- Co6 Nb1 Ti1 (space group P4/mmm): MACE-MPA-0 (machine-learned potential) V/N 11.9 A^3/atom
- orthorhombic Ba2SiO4, at p = 4 GPa: rigid-ion Morse (force field) V/N 15.6 A^3/atom [measured: Ba2SiO4 (Pnma) at ambient pressure: volume = 15.84 Å³/atom (diffraction)]